Simulation summary

[r²SCAN+D3(BJ)] H4CaMgO4 (C2/m): Voigt–Reuss–Hill shear modulus = 31.77 GPa, VRH Young's modulus = 78.54 GPa, Poisson's ratio (Voigt–Reuss–Hill average) = 0.236
[PET-OMat-S (machine-learned potential)] In4Ga3P7 (R3m): Voigt–Reuss–Hill shear modulus = 35.93 GPa, VRH Young's modulus = 90.84 GPa, C11 = 116.2 GPa, C12 = 39.51 GPa, C13 = 33.34 GPa, C33 = 133.7 GPa
[PET-OMAD-S (machine-learned potential)] Cs2CuSbBr6 (P4/mmm): Voigt–Reuss–Hill shear modulus = 11.68 GPa, VRH Young's modulus = 30.56 GPa, C11 = 50.77 GPa, C12 = 14.04 GPa, C13 = 17.12 GPa, C33 = 41.20 GPa
[GGA-PBEsol] Na2NiO2 (I4/mmm) (remark: not the ground state): Voigt–Reuss–Hill shear modulus = 26.12 GPa, VRH Young's modulus = 65.82 GPa, C11 = 64.88 GPa, C12 = 23.60 GPa, C13 = 28.67 GPa, C33 = 148.3 GPa
[PET-OMAD-S+D3(BJ) (machine-learned potential)] Ga4Se3S (P3m1): Voigt–Reuss–Hill shear modulus = 24.22 GPa, VRH Young's modulus = 60.00 GPa, C11 = 103.4 GPa, C12 = 30.33 GPa, C13 = 13.48 GPa, C33 = 50.09 GPa
[PET-MAD-S 1.6 (machine-learned potential)] TaW2MoSi8 (P2/m): Voigt–Reuss–Hill shear modulus = 161.8 GPa, VRH Young's modulus = 374.7 GPa, Poisson's ratio (Voigt–Reuss–Hill average) = 0.157, longitudinal acoustic velocity (polycrystalline average) = 6.696 km/s, isotropic aggregate V_S = 4.270 km/s, θ_D^el = 586.1 K
[PET-MAD-S 1.6 (machine-learned potential)] PbZnTe2 (R-3m): Voigt–Reuss–Hill shear modulus = 18.47 GPa, VRH Young's modulus = 48.90 GPa, C11 = 67.01 GPa, C12 = 39.23 GPa, C13 = 31.01 GPa, C33 = 79.19 GPa
[PET-OMat-S (machine-learned potential)] NaVO2S (P4/mmm): Voigt–Reuss–Hill shear modulus = 74.71 GPa, VRH Young's modulus = 184.7 GPa, C11 = 318.9 GPa, C12 = 85.43 GPa, C13 = 32.62 GPa, C33 = 173.7 GPa
[EAM (force field)] Pd: Voigt–Reuss–Hill shear modulus = 49.37 GPa, VRH Young's modulus = 136.6 GPa, C11 = 232.7 GPa, C12 = 175.7 GPa, C44 = 71.28 GPa; vs measured: shear modulus = 43.5 GPa (fcc), Young's modulus = 117 GPa (fcc), C11 = 234 GPa, C12 = 173.5 GPa (single crystal), C44 = 71.37 GPa (single crystal, 293 K, ultrasonic)
[PET-OMat-S (machine-learned potential)] Ru2PdNiSi8 (P2/m): Voigt–Reuss–Hill shear modulus = 35.29 GPa, VRH Young's modulus = 98.17 GPa, Poisson's ratio (Voigt–Reuss–Hill average) = 0.391, longitudinal acoustic velocity (polycrystalline average) = 6.008 km/s, isotropic aggregate V_S = 2.543 km/s, θ_D^el = 347.0 K
[PET-MAD-S 1.6 (machine-learned potential)] NbHfGa6 (C2/m): Voigt–Reuss–Hill shear modulus = 75.86 GPa, VRH Young's modulus = 181.9 GPa
[PET-OMAD-S (machine-learned potential)] TaNbC2 (P-6m2): Voigt–Reuss–Hill shear modulus = 78.32 GPa, VRH Young's modulus = 211.9 GPa
[Tersoff (force field)] ordered Si0.5Ge0.5 (P3m1): Voigt–Reuss–Hill shear modulus = 56.43 GPa, VRH Young's modulus = 139.0 GPa, C11 = 165.9 GPa, C12 = 53.31 GPa, C13 = 40.34 GPa, C33 = 176.9 GPa
[PBE+D3(BJ)] ZrSSe (P3m1), keeping the SnSSe lattice: Voigt–Reuss–Hill shear modulus = 21.08 GPa, VRH Young's modulus = 52.18 GPa, C11 = 111.1 GPa, C12 = 20.97 GPa, C13 = 9.58 GPa
[PET-OMat-S (machine-learned potential)] TaZn2 (Fd-3m), on the lattice of HfZn2: Voigt–Reuss–Hill shear modulus = 62.30 GPa, VRH Young's modulus = 155.5 GPa, C11 = 198.7 GPa, C12 = 55.09 GPa, C44 = 56.66 GPa
[PET-OMat-S (machine-learned potential)] In4P2AsSb (Pm): Voigt–Reuss–Hill shear modulus = 25.33 GPa, VRH Young's modulus = 64.42 GPa, Poisson's ratio (Voigt–Reuss–Hill average) = 0.272, Vickers hardness (empirical model) = 3.824 GPa, longitudinal acoustic velocity (polycrystalline average) = 4.012 km/s, isotropic aggregate V_S = 2.246 km/s
[MACE-MPA-0 (machine-learned potential)] HfCu (Pm-3m): Voigt–Reuss–Hill shear modulus = 46.02 GPa, VRH Young's modulus = 122.5 GPa, C11 = 153.8 GPa, C12 = 104.0 GPa, C44 = 69.29 GPa, Poisson's ratio (Voigt–Reuss–Hill average) = 0.331
[LDA] w-BN (P63mc): Voigt–Reuss–Hill shear modulus = 402.6 GPa, VRH Young's modulus = 905.5 GPa, C11 = 985.3 GPa, C12 = 147.1 GPa, C13 = 65.47 GPa; vs measured: BN (zincblende, F-43m): shear modulus = 410 GPa (ceramic, resonance ultrasound spectroscopy with micromechanics correction); BN (α, P63/mmc): Young's modulus = 84.83 GPa (ceramic, 298 K, hot-pressed, parallel to pressing direction)
[MACE-MPA-0 (machine-learned potential)] ordered Sc0.4In0.4Al0.2N (R3m): Voigt–Reuss–Hill shear modulus = 103.8 GPa, VRH Young's modulus = 263.3 GPa, C11 = 368.4 GPa, C12 = 138.7 GPa, C13 = 92.35 GPa, C33 = 330.0 GPa
[SevenNet-0 (machine-learned potential)] TiTaNbO6 (C2/m): Voigt–Reuss–Hill shear modulus = 70.22 GPa, VRH Young's modulus = 188.4 GPa, Poisson's ratio (Voigt–Reuss–Hill average) = 0.341, longitudinal acoustic velocity (polycrystalline average) = 6.685 km/s, isotropic aggregate V_S = 3.280 km/s, θ_D^el = 481.6 K
[rigid-ion Morse (force field)] ordered MgGe0.5Si0.5O3 (R3): Voigt–Reuss–Hill shear modulus = 88.37 GPa, VRH Young's modulus = 230.2 GPa, C11 = 382.3 GPa, C12 = 158.6 GPa, C13 = 88.76 GPa, C33 = 327.3 GPa
[PET-OMAD-S (machine-learned potential)] MoTaN2 (P4/mmm): Voigt–Reuss–Hill shear modulus = 93.83 GPa, VRH Young's modulus = 257.1 GPa, C11 = 453.6 GPa, C12 = 361.9 GPa, C13 = 175.8 GPa, C33 = 640.3 GPa
[PET-OMat-S (machine-learned potential)] Fe5Ni (C2/m): Voigt–Reuss–Hill shear modulus = 66.14 GPa, VRH Young's modulus = 173.3 GPa, Poisson's ratio (Voigt–Reuss–Hill average) = 0.310, longitudinal acoustic velocity (polycrystalline average) = 5.454 km/s, isotropic aggregate V_S = 2.861 km/s, θ_D^el = 421.2 K
[PET-OMat-S (machine-learned potential)] Fe2Co4ZnSi (R-3m): Voigt–Reuss–Hill shear modulus = 89.47 GPa, VRH Young's modulus = 234.0 GPa, C11 = 355.2 GPa, C12 = 142.3 GPa, C13 = 112.0 GPa, C33 = 383.3 GPa
[PET-OMAD-S (machine-learned potential)] AgBiV4O12 (P-1): Voigt–Reuss–Hill shear modulus = 25.44 GPa, VRH Young's modulus = 63.44 GPa, Poisson's ratio (Voigt–Reuss–Hill average) = 0.247, longitudinal acoustic velocity (polycrystalline average) = 4.139 km/s, isotropic aggregate V_S = 2.399 km/s, θ_D^el = 322.3 K
[MACE-MPA-0 (machine-learned potential)] WTiGe2Si2 (P4mm): Voigt–Reuss–Hill shear modulus = 99.18 GPa, VRH Young's modulus = 240.6 GPa, C11 = 230.2 GPa, C12 = 104.3 GPa, C13 = 69.50 GPa, C33 = 313.0 GPa
[r²SCAN+D3(BJ)] RbCl (Fm-3m), on the lattice of KCl: Voigt–Reuss–Hill shear modulus = 10.01 GPa, VRH Young's modulus = 27.66 GPa, C11 = 98.40 GPa, C12 = 9.40 GPa, C44 = 0.99 GPa; vs measured: unstrained RbCl (cubic, Fm-3m): Young's modulus = 21 GPa (polycrystal, 293 K); unstrained RbCl (rock salt, Fm-3m): shear modulus = 7.69 GPa (300 K, Hill average of single-crystal elastic constants, resonance)
[PET-OMat-S (machine-learned potential)] ordered GeSe0.5Te0.5 (P4/mmm), at 1.5 gigapascals: Voigt–Reuss–Hill shear modulus = 31.69 GPa, VRH Young's modulus = 79.69 GPa, C11 = 96.44 GPa, C12 = 62.13 GPa, C13 = 5.94 GPa, C33 = 151.9 GPa
[PET-OMat-S (machine-learned potential)] KNaGe7 (P3m1): Voigt–Reuss–Hill shear modulus = 12.26 GPa, VRH Young's modulus = 33.20 GPa, C11 = 54.60 GPa, C12 = 30.82 GPa, C13 = 29.83 GPa, C33 = 51.40 GPa
[MACE-MPA-0 (machine-learned potential)] BaPbSn2O6 (P4/mmm): Voigt–Reuss–Hill shear modulus = 79.00 GPa, VRH Young's modulus = 198.8 GPa, C11 = 241.8 GPa, C12 = 85.83 GPa, C13 = 82.46 GPa, C33 = 248.3 GPa
[TPSS] cubic PbZrO3 (Pm-3m): Voigt–Reuss–Hill shear modulus = 82.10 GPa, VRH Young's modulus = 211.3 GPa, C11 = 322.0 GPa, C12 = 87.06 GPa, C44 = 64.39 GPa; vs measured: C11 = 180.3 GPa (cubic perovskite, single crystal, paraelectric phase, softened close to the antiferroelectric transition temperature, Brillouin light scattering), C44 = 71.3 GPa (cubic perovskite, single crystal, paraelectric phase, about 151 K above the antiferroelectric transition, Brillouin light scattering)
[PET-OMAD-S (machine-learned potential)] Ru2Nb3N5 (R-3m): Voigt–Reuss–Hill shear modulus = 120.4 GPa, VRH Young's modulus = 315.6 GPa, C11 = 502.6 GPa, C12 = 229.2 GPa, C13 = 197.1 GPa, C33 = 324.6 GPa